| crystal | symmetry | case | observed | method | result |
|---|---|---|---|---|---|
| cadmium sulfide (CdS) | P3m1, #156 | biaxial ε<sub>∥</sub> = +1.5%, (0001) plane | unstrained CdS (F-43m): volume = 24.81 Å³/atom (diffraction) | Stillinger-Weber (force field) | V/N 25.4 Å³ per atom |
| tantalum tungsten molybdenum phosphide (TaWMoP<sub>3</sub>) | Cm, #8 | - | - | GGA-PBEsol | density of states N(E) averaged over approximately E<sub>F</sub> ± 0.2 eV 0.484 states/eV per atom |
| ordered Ge<sub>0.5</sub>Si<sub>0.5</sub>O<sub>2</sub> | Cc, #9 | biaxial ε<sub>∥</sub> = +0.8%, (001) plane | - | revPBE | V/N 15.9 Å³ per atom |
| ordered Si<sub>0.5</sub>Ge<sub>0.5</sub> | Imm2, #44 | (100)-plane biaxial strain: -2.25%, cell clamped out of plane | - | GLLB-SC | calculated minimum direct energy gap 1.217 eV |